WMo3S8 (space group P-6m2, no. 187), uniaxial strain ∥ [11-20]: +0.75% | PBE+D3(BJ) | calculated smallest direct gap 1.541 eV
Ge4S2SeTe (space group Pm, no. 6) | HSE06 | calculated smallest direct gap 1.205 eV
In2Al2PSb3 (space group Pmm2) | PBE | calculated smallest direct gap 0.163 eV
ScYO3 (space group P3m1, no. 156) | PBE0 | calculated smallest direct gap 6.551 eV
LiBiHfTiO6 (space group F-43m), at 12 GPa | HSEsol | calculated smallest direct gap 2.631 eV
Mo4SeS7 (space group Cm, no. 8) | HSE06@PBE | calculated smallest direct gap 1.858 eV
half-Heusler titanium cobalt antimonide, uniaxial strain ∥ [110]: -2.4% | GW (G0W0@PBE) | calculated smallest direct gap 2.047 eV
Sr2SnZrO6 (space group Amm2, no. 38) | PBE | calculated smallest direct gap 2.731 eV
cubic perovskite lead metastannate, 5 GPa | HSE06 | calculated smallest direct gap 4.159 eV; vs observed: PbSnO3 (Fd-3m) at ambient pressure: band gap 2.8 eV (powder, UV-vis diffuse reflectance)
anatase titanium(IV) oxide (space group I41/amd, no. 141), biaxial ε∥ = -1%, (110) plane | GW (G0W0@PBE) | calculated smallest direct gap 3.924 eV; vs observed: unstrained TiO2 (anatase, I41/amd): smallest direct gap 3.98 eV (experiment quoted from earlier work)
W3MoTe8 (space group P-6m2) | rev-vdW-DF2 | calculated smallest direct gap 0.887 eV
SrAl2ZrO6 (space group P4/mmm, no. 123), 3 GPa | HSE06@PBE | calculated smallest direct gap 4.341 eV